Task: estimate the DFT-HSE06 result for TiCu$_2$Ga in P4/mmm (remark: doubtful: it relaxed to a cell whose proportions differ from the given one's by over 8%).
Answer: lowest optical phonon at the zone centre (negative if imaginary) 109.2 cm⁻¹

Q: What does evGW@r2SCAN give for GeSi$_2$ in P-3m1 ((0001)-plane biaxial strain: +0.5%)?
A: The calculated band gap is 1.09 eV.

Q: What does DD-r2SCANH give for KICl in P1?
A: The calculated band gap is 4.04 eV.

Task: estimate the r2SCAN+D3(BJ)-ATM+SOC result for ordered Rb$_{0.5}$Na$_{0.25}$K$_{0.25}$H in Cmmm (remark: doubtful).
Answer: hole mass (harmonic mean over directions) 1.087 m_e

Measurements on unstrained BN (hexagonal, AA' stacking, P63/mmc) find a highest zone-centre phonon of 1367 cm⁻¹ (infrared spectroscopy).
Task: estimate the rVV10 result for BN (boron nitride) in P-6m2 ([1-100] axis strained uniaxially by -4.5%) (remark: without LO-TO splitting).
Answer: highest zone-center phonon 1455 cm⁻¹

As measured, unstrained SiO2 (C2221) has a volume of 15.08 Å³/atom (diffraction).
Q: What does DFT-r2SCAN give for orthorhombic tridymite (silicon(IV) oxide) in C222$_1$ ([100] axis strained uniaxially by +1.6%)?
A: The volume is 15.2 Å³ per atom.

In the lab, AlN (hexagonal, P63mc) shows a thermal conductivity of 285 W/(m K).
Task: estimate the DFT-PBEsol result for AlN (aluminium nitride) in P6$_3$/mmc.
Answer: lowest optical phonon at the zone centre (negative if imaginary) 198.3 cm⁻¹, mean lattice thermal conductivity at 300 K 52.40 W/(m K), lattice thermal conductivity across the c axis at 300 K 39.35 W/(m K), lattice thermal conductivity along the c axis at 300 K 78.50 W/(m K) and mean lattice thermal conductivity at 300 K with a single isotope of each element 52.43 W/(m K)

Task: estimate the GFN1-xTB (tight binding) result for TaPt$_8$ in I4/mmm ([100] axis strained uniaxially by +1.6%).
Answer: lowest optical phonon at the zone centre (negative if imaginary) 65.19 cm⁻¹

Experimentally, ZnSnO3 (R-3) has a = 5.284, c = 14.091 Å (ilmenite, powder X-ray diffraction).
Q: What does DFT-PBEsol give for ilmenite-type zinc tin trioxide in R-3?
A: The density is 6.729 g/cm³, the mean distance to the nearest neighbour is 2.033 Å, the lattice constant a is 5.315 Å, the lattice constant c is 14.04 Å and the mean distance from the Sn site to its 6 nearest neighbours is 2.089 Å.

Q: What does r2SCAN+SOC give for CsYTlInI$_6$ in R3 (remark: doubtful)?
A: The electron effective mass is 1.65 electron masses.

Task: estimate the DFT-HSE06 result for SrGa$_2$B$_2$N in I4/mmm.
Answer: density of states within about 0.2 eV of the Fermi level 0.171 states/eV per atom

Q: What does DFT-r2SCAN give for CsAgSnCl$_6$ in P312 (sheared by +4.5% between the [11-20] and [1-100] axes)?
A: The lowest optical phonon at the zone centre (negative if imaginary) is 20.41 cm⁻¹, the mean electronic relative permittivity is 2.611 and the long-wavelength refractive index (mean over directions) is 1.616.